First-principles data

Experimentally, unstrained SiO2 (amorphous, fused silica) has a band gap of 8.9 eV. We ran r2SCAN meta-GGA on silicon(IV) oxide in P6222 (-2% biaxial strain in the (10-10) plane) and found that its calculated band gap is 6.32 eV.
When PtRu3 in R-3m (-4.5% uniaxial strain along [1-100], other dimensions held) is calculated with DFT (PBEsol), the calculated band gap is 0.00 eV.
We ran HSE06@PBE on In3GaSe4 in P3m1 (+2% uniaxial strain along [11-20]) and found that its calculated band gap is 0.83 eV.
When In6AlSb2As5 in Cm is calculated with r2SCAN meta-GGA (remark: doubtful: the gap is so narrow that the bands may be crossed or inverted), the calculated band gap is 0.03 eV.
We ran HSEsol on Sc2GeSnO7 in Cm and found that its calculated band gap is 5.26 eV.
We ran HSE06@PBE on Mg2ZnTe3 in I-4m2 and found that its calculated band gap is 2.63 eV.
In experiments on unstrained SbSI (Pnma), the band gap is 1.9 eV (powder, room-temperature diffuse reflectance). We ran DFT-LDA on paraelectric antimony sulphoiodide in Pnma (+1.2% uniaxial strain along [010]) and found that its calculated band gap is 1.37 eV.
Experiment gives In0.25Ga0.75As (alloy, F-43m) a band gap of 1.18 eV (film, strained on GaAs, optical measurement). We ran RPBE on InGa3As4 in P-4m2 and found that its calculated band gap is 0.31 eV.